1. AlAuScLi (F-43m): TASK hole mass (harmonic mean over directions) 0.375 m_e
2. Sb4Se3 (R-3m), neutral vacancy on the Se sublattice (VSe) (6-fold site), 28-atom cell, Sb-rich: rev-vdW-DF2 defect formation energy 1.45 eV
3. Zn2GeO4 (R-3), Ga substituting for Ge, 1 in 6: HSE06 (remark: doubtful: it includes the strain energy of another functional's geometry) substitution energy 2.67 eV
4. IrY3 (Pnma), (100) surface, 3.6 Å film: HSE06 density of states within about 0.2 eV of the Fermi level 1.009 states/eV per atom
5. tetragonal rutile vanadium dioxide, C incorporated on the O sublattice (C_O), 1 in 16: r2SCAN density of states within about 0.4 eV of the Fermi level 0.327 states/eV per atom, spin polarisation near the Fermi level 98.37 %, net spin moment of the cell 6 μB, largest spin moment on one atom 1.079 μB
6. BaSi2 (P4332), Nb substituting for Si, 1 in 16: vdW-DF2 (remark: doubtful: it includes the strain energy of another functional's geometry) substitution energy 1.56 eV
7. ReTaSi (P-62m): HSE06 calculated band gap 0.00 eV [measured: ReTaSi (Ima2): band gap 0 eV (a metal, no gap)]
8. SnHgAg2S2Se2 (C2): HSEsol+SOC calculated widest gap near the Fermi level 0.622 eV, calculated gap between filled and empty levels 0.622 eV
9. MoWSTe3 (Pm), neutral vacancy on the Mo sublattice (VMo) (8-fold site), 24-atom cell: rVV10 density of states within about 0.4 eV of the Fermi level 0.520 states/eV per atom
10. AlRu2Ce2, (010) film, about 10 Å thick: HSE12s work function 2.58 eV
11. ZnHfN2 (I-42d), neutral N vacancy, 32-atom cell: PBEsol net spin moment of the cell 0.949 μB, largest spin moment on one atom 0.053 μB
12. Cu3Ag2 (P4/mmm), (100) surface, 9.7 Å film: HSE06 work function 4.16 eV